Calculated properties

Within r²SCAN, benitoite-type BaSi4O9 is found to have an electronic permittivity by r2SCAN of 2.75.

AgCuGa2Se4 (I-4) was studied in r²SCAN, where its electronic permittivity by r2SCAN equals 8.95.

Cu8 Ga7 O16 Sb1 (P1) was studied in r²SCAN, where its electronic permittivity by r2SCAN equals 5.84.

Within r²SCAN, Ag1 Al5 S8 (F-43m) is found to have an electronic permittivity by r2SCAN of 5.95.

Within r²SCAN, As2 Cu1 Ga3 Te2 (P-4m2) is found to have an electronic permittivity by r2SCAN of 12.58.

zircon-type DyAsO4 was studied in r²SCAN, where its electronic permittivity by r2SCAN equals 3.36.

Cd4 S3 Se1 (P-43m) was studied in r²SCAN, where its electronic permittivity by r2SCAN equals 5.75.

K2MgF4 (I4/mmm) was studied in r²SCAN, where its electronic permittivity by r2SCAN equals 1.96.

Within r²SCAN, Cu2ZnIn2S5 (C2221) is found to have an electronic permittivity by r2SCAN of 7.82.

Ag1 Cu1 S1 (Pnma) was studied in r²SCAN, where its electronic permittivity by r2SCAN equals 10.55.

Within r²SCAN, Al2 As1 Cu1 Se2 (I-4m2) is found to have an electronic permittivity by r2SCAN of 7.34.

Na2 P2 Si1 (Ibam) was studied in r²SCAN, where its electronic permittivity by r2SCAN equals 5.99.

Within r²SCAN, Cu2 Ga2 S1 Se3 (C2) is found to have an electronic permittivity by r2SCAN of 8.92.

As1 Be2 P3 Si2 (C2) was studied in r²SCAN, where its electronic permittivity by r2SCAN equals 8.94.

Within r²SCAN, H1 I1 O4 Zn1 (Cc) is found to have an electronic permittivity by r2SCAN of 3.34.

As measured, Sr3Ti2O7 (I4/mmm) has an electronic permittivity of 4.7 (powder, infrared reflectivity fit). Ruddlesden–Popper Sr3Ti2O7 (I4/mmm) was studied in r²SCAN, where its electronic permittivity by r2SCAN equals 4.90.

In2 S5 (P2_1/c) was studied in r²SCAN, where its electronic permittivity by r2SCAN equals 4.91.

Within r²SCAN, Hf1 O6 Sn2 (Pbcn) is found to have an electronic permittivity by r2SCAN of 4.21.

Within r²SCAN, K1 Mg1 Sb1 (P4/nmm) is found to have an electronic permittivity by r2SCAN of 6.57.

Within r²SCAN, Cu1 K2 Nb1 Se4 (Fddd) is found to have an electronic permittivity by r2SCAN of 4.83.

Within r²SCAN, Hf1 O8 Ti3 (P-1) is found to have an electronic permittivity by r2SCAN of 6.22.

Ca2 Cd1 Se5 Zn2 (I-4m2) was studied in r²SCAN, where its electronic permittivity by r2SCAN equals 5.20.

Ag1 Cu1 In2 S4 (I-4) was studied in r²SCAN, where its electronic permittivity by r2SCAN equals 8.07.

Ga2 O7 Si2 (P-1) was studied in r²SCAN, where its electronic permittivity by r2SCAN equals 3.02.